Q: What does DFT-LDA give for In substituting for Ge in B20 CoGe (P213) (1 in 16) (remark: doubtful)?
A: The net spin moment of the cell is 0.001 μB and the largest spin moment on one atom is 0.000 μB.

Q: What does r2SCAN meta-GGA give for Cu3SbSe4 (Fmm2)?
A: The density of states within about 0.4 eV of the Fermi level is 0.326 states/eV per atom.

Experiment gives MgWO4 (P2/c) an optical gap of 4.17 eV (at an unstated temperature, by ultraviolet–visible spectroscopy, on a sample made by solid-state reaction).
Q: What does SCAN give for magnesium tungsten oxide (I41/amd)?
A: The calculated band gap is 4.71 eV.

Q: What does r2SCAN meta-GGA give for a (110)-oriented surface of Ni-Sn compound Ni3Sn4 (C2/m) (slab thickness = 11.4 Å)?
A: The surface energy is 1.17 J/m².

Task: estimate the r2SCAN+D3(BJ)-ATM result for a neutral N interstitial in Ge5SiN8 (I-4) (28-atom cell).
Answer: calculated widest gap near the Fermi level 0.841 eV and calculated gap between filled and empty levels 0.841 eV

Task: estimate the DFT (PBEsol) result for ordered Ta0.5Nb0.5Sb(010) surface (Imm2) (slab thickness = 9.3 Å).
Answer: work function 4.61 eV

Measurements on AlAs (F-43m) find an ionisation energy of 6 eV.
Task: estimate the HSEsol result for the (110) surface of zinc-blende AlAs (F-43m) (6.0 Å film).
Answer: ionization energy 5.87 eV

Task: estimate the HSE06@PBE result for the (111) surface of Li2O (Fm-3m) (13.4 Å film).
Answer: electron affinity 0.90 eV